Calculated properties

MgZrTe2 (space group P63/mmc), at 0.5 GPa by HSE06 → calculated electronic band gap 0.49 eV
Ta₂Mn₄GeSi (space group P4/mmm, No. 123) by BEEF-vdW (remark: doubtful) → spin polarisation near the Fermi level -63.12 %
Ta2ReS4Se2 (space group P3m1) by r2SCAN+D3(BJ) (remark: doubtful) → magnetic moment per atom 0.14 Bohr magnetons per atom
Mo₄W₅ (space group C2/m, No. 12) by PBEsol → electronic density of states near the Fermi level (within about 0.2 eV) 0.529 states/eV per atom
FeB (space group Pnma, No. 62), udud magnetic order by MS1 → max. atomic spin moment ms 1.478 μ_B, ΔE vs. the FM-start solution -24.12 meV per Fe atom [experimental value: FeB (Pnma): ordered moment = 1.1 μB (for Fe, 4 K, magnetisation)]
UGeS (space group I4/mmm) by HSE06 (remark: doubtful) → Hill shear modulus 72.34 GPa, aggregate Young's modulus Y (VRH) 177.9 GPa, elastic stiffness constant C11 206.1 GPa, elastic stiffness constant C12 73.13 GPa, elastic stiffness constant C13 58.38 GPa, elastic stiffness constant C33 195.8 GPa
Ti2PtS6 (space group P-3m1), on the lattice of Hf2PtS6 by HSE06+D3(BJ) → calculated direct band gap 0.857 eV
δ′-Ti₂N (space group I4₁/amd, No. 141), +1.5% isotropic strain within the (110) plane by GFN1-xTB (tight binding) → strain energy per atom 4.846 meV atom⁻¹, average in-plane normal stress (+ tensile, − compressive) 3.877 GPa
Hf₂Mn (space group I4/mmm, No. 139), constrained to the Ta₂Mn lattice by LAK → electronic density of states near the Fermi level (within about 0.2 eV) 0.951 states/eV per atom, avg. Fermi velocity vF 3.421 10⁵ m/s
AgScTeS (space group I2₁2₁2₁, No. 24) by PET-OMat-S+D3(BJ) (machine-learned potential) → cell volume per atom 27.6 Å^3/atom
TiTaFeCo (space group F4̄3m, No. 216), -3% isotropic strain within the (001) plane by LDA → electronic density of states near the Fermi level (within about 0.2 eV) 1.190 states/eV per atom, avg. Fermi velocity vF 2.836 10⁵ m/s, spin polarisation near the Fermi level 1.25 %, max. atomic spin moment ms 0.325 μ_B, strain energy per atom 6.771 meV atom⁻¹, average in-plane normal stress (+ tensile, − compressive) -2.948 GPa
VPO5 (space group P4/nmm) by TPSS → average electron effective mass 2.02 m_0
MoB4 (space group Immm) by r2SCAN → enthalpy of formation -0.17 eV per atom
AlIn₂N₂P (space group P3m1, No. 156) by r2SCAN → electronic density of states near the Fermi level (within about 0.2 eV) 0.096 states/eV per atom
RbCoCrF₆ (space group P312, No. 149) by PET-OMat-S (machine-learned potential) → cell volume per atom 17.2 Å^3/atom
ordered Sn₁.₅Si₁.₅N₄ (space group C2, No. 5), [001] axis strained uniaxially by +1% by HSE06 → cell parameter a 9.713 angstrom, lattice parameter b 6.993 angstrom, lattice constant c 6.821 angstrom, crystal density 5.454 g/cm^3, mean nearest-neighbour distance 1.796 angstrom, shortest Si–neighbor distance in the first coordination shell 1.703 angstrom
RbTaP₂O₈ (space group C2/m, No. 12), [001] axis strained uniaxially by +0.5% by HSE06 → cell volume per atom 16.4 Å^3/atom
Be₄RuGe (space group F4̄3m, No. 216) by PBEsol → lowest Γ-point phonon frequency excluding acoustic modes (imaginary reported as negative) 187.8 cm^-1
LaSeH (space group P6̄m2, No. 187) by WC → average electron effective mass 0.32 m_0
VHfS₄ (space group I4̄, No. 82) by PBEsol → electronic density of states near the Fermi level (within about 0.2 eV) 0.618 states/eV per atom, spin polarisation near the Fermi level 94.82 %, max. atomic spin moment ms 0.870 μ_B
Ag₂Te₂S (space group C2/m, No. 12) by PET-OMat-S (machine-learned potential) → lowest Γ-point phonon frequency excluding acoustic modes (imaginary reported as negative) 25.79 cm^-1
MoPSb (space group Cmc2₁, No. 36), -2.4% isotropic strain within the (100) plane by MACE-MPA-0 (machine-learned potential) → cell volume per atom 17.2 Å^3/atom
V₇Ag (space group Im3̄m, No. 229) by r2SCAN+SOC → cell volume per atom 13.7 Å^3/atom
C₄H₅NO₄S (space group P1̄, No. 2), +3% isotropic strain within the (001) plane by HSE06+D3 → cell parameter a 6.582 angstrom, lattice parameter b 7.570 angstrom, lattice constant c 7.431 angstrom, crystal density 1.736 g/cm^3, mean nearest-neighbour distance 1.201 angstrom, shortest N–neighbor distance in the first coordination shell 1.044 angstrom [experimental value: C4H5NO4S (P-1): a = 6.331, b = 7.472, c = 7.715 Å (150 K, X-ray diffraction, on the paper's own axes)]
Zr₃CuP (space group Cmcm, No. 63) by PBEsol → bulk modulus B0 115 GPa
VSn₄Se₁₀ (space group P3̄m1, No. 164) by rVV10 → cell parameter a 3.872 angstrom, lattice constant c 29.87 angstrom, crystal density 5.633 g/cm^3, mean nearest-neighbour distance 2.735 angstrom
Nd₃Pt₂In₃ (space group P6̄2m, No. 189) by PBEsol+SOC → magnetic moment per atom 1.25 Bohr magnetons per atom
Zr₂MnCu (space group Immm, No. 71), +1.5% isotropic strain within the (001) plane by r2SCAN → calculated electronic band gap 0.00 eV
Ag₂Zn₂F₇ (space group C2/m, No. 12) by r2SCAN → calculated electronic band gap 0.00 eV
Pb4MnSe2Te3 (space group I4mm) by WC (remark: not the ground state) → max. atomic spin moment ms 4.599 μ_B
Fe₄Co₂PtNi₃ (space group Amm2, No. 38) by r2SCAN → cell volume per atom 11.7 Å^3/atom
VMnIrAu (space group Pmmm, No. 47) by PBEsol (remark: doubtful) → lowest Γ-point phonon frequency excluding acoustic modes (imaginary reported as negative) 86.68 cm^-1